DFT results

TiBa2Si2O7Te (P4bm, no. 100)
functional: r2SCAN+U
cell volume per atom: 16 A^3/atom

Al4Au3 (I4/mmm, no. 139)
functional: DFT (r2SCAN)
cell volume per atom: 17 A^3/atom

Co15La2Li2 (R-3m, no. 166)
functional: DFT-PBE
cell volume per atom: 13 A^3/atom

cubic TaScPb2O6 (Fm-3m, no. 225)
functional: hybrid DFT (HSE06)
cell volume per atom: 13 A^3/atom

VLiRb2O4 (Fddd, no. 70)
functional: DFT (r2SCAN)
cell volume per atom: 18 A^3/atom
measured: VLiRb2O4 (Cmc21): volume 17.05 Å³/atom (diffraction)

MnU2Si3 (Pmm2, no. 25)
functional: DFT (r2SCAN)
cell volume per atom: 19 A^3/atom

BiHgCa (P6_3mc, no. 186)
functional: DFT (r2SCAN)
cell volume per atom: 31 A^3/atom

BeCO3 (P42/mbc)
functional: DFT (r2SCAN)
cell volume per atom: 10 A^3/atom

KCuAlF6 (P4mm)
functional: DFT (r2SCAN)
cell volume per atom: 13 A^3/atom

SbHCl2 (Pnma, no. 62)
functional: r2SCAN+D4
cell volume per atom: 25 A^3/atom

SrIn2 (P63/mmc)
functional: DFT (r2SCAN)
cell volume per atom: 30 A^3/atom

ordered Hf0.75Zr0.25Os (I4/mmm, no. 139)
functional: DFT (r2SCAN)
cell volume per atom: 17 A^3/atom